Cd2SSe (P3m1), As substituting for S (site 2 of 2), 12.5% As | HSE06 | calculated maximum gap around the Fermi energy: 1.470 eV | calculated energy of the lowest unoccupied state relative to the highest occupied state: 0.000 eV
HfSiC2 (Cm, monoclinic), substitutional aluminum on the silicon site (Al_Si) (site 1 of 4), 1 out of 12 | PBEsol | calculated maximum gap around the Fermi energy: 0.674 eV | calculated energy of the lowest unoccupied state relative to the highest occupied state: 0.000 eV
ordered Cd0.5Mg0.5WO4 (P2, monoclinic), neutral magnesium-on-tungsten antisite defect (Mg_W) (4-fold site), 24 atoms/cell | LDA | calculated maximum gap around the Fermi energy: 2.374 eV | calculated energy of the lowest unoccupied state relative to the highest occupied state: 0.000 eV
YSc5N6 (P2/m, monoclinic) | HSE06 | calculated maximum gap around the Fermi energy: 0.918 eV | calculated energy of the lowest unoccupied state relative to the highest occupied state: 0.918 eV
ordered Ga0.5Al0.5N (P3m1, trigonal), neutral gallium-on-nitrogen antisite defect (Ga_N) (next to 3 Al and 1 Ga), 36 atoms/cell | PBE | calculated maximum gap around the Fermi energy: 1.313 eV | calculated energy of the lowest unoccupied state relative to the highest occupied state: 0.336 eV
GeSi2N4 (Imma, orthorhombic), neutral germanium-on-silicon antisite defect (Ge_Si) (4-fold site), 28 atoms/cell | HSE06@PBE | calculated maximum gap around the Fermi energy: 3.333 eV | calculated energy of the lowest unoccupied state relative to the highest occupied state: 3.333 eV
ordered LiZnAs0.25P0.75 (P-43m, cubic) | BLYP+D3(BJ) | calculated maximum gap around the Fermi energy: 1.143 eV | calculated energy of the lowest unoccupied state relative to the highest occupied state: 1.143 eV
WS2 (tungsten disulfide) (P63/mmc, hexagonal) | PBE | calculated maximum gap around the Fermi energy: 0.883 eV | calculated energy of the lowest unoccupied state relative to the highest occupied state: 0.883 eV [experimental value: band gap = 1.35 eV (layer-type)]
ordered Ge1.5Si1.5N4 (R3, rhombohedral), neutral germanium vacancy (V_Ge), 28 atoms/cell | r2SCAN | calculated maximum gap around the Fermi energy: 2.324 eV | calculated energy of the lowest unoccupied state relative to the highest occupied state: 0.377 eV
GaAlO3 (R32, rhombohedral), substitutional germanium on the gallium site (Ge_Ga), 25% Ge-doped | mBJ | calculated maximum gap around the Fermi energy: 3.638 eV | calculated energy of the lowest unoccupied state relative to the highest occupied state: 0.285 eV [experimental value: GaAlO3 (alloy, R-3c): band gap = 6.45 eV (film, XPS energy-loss onset)]
ordered ZnS0.25Se0.25Te0.5 (P3m1, trigonal), substitutional cadmium on the zinc site (Cd_Zn) (next to 1 S and 3 Te), 1 out of 16 | PBE | calculated maximum gap around the Fermi energy: 0.290 eV | calculated energy of the lowest unoccupied state relative to the highest occupied state: 0.290 eV
CuAu-ordered GaSb0.5As0.5 (P-4m2, tetragonal), substitutional aluminum on the gallium site (Al_Ga), 1 out of 16 | PBEsol0 | calculated maximum gap around the Fermi energy: 0.944 eV | calculated energy of the lowest unoccupied state relative to the highest occupied state: 0.944 eV [experimental value: undoped GaSb0.5As0.5 (alloy, F-43m): band gap = 0.81 eV]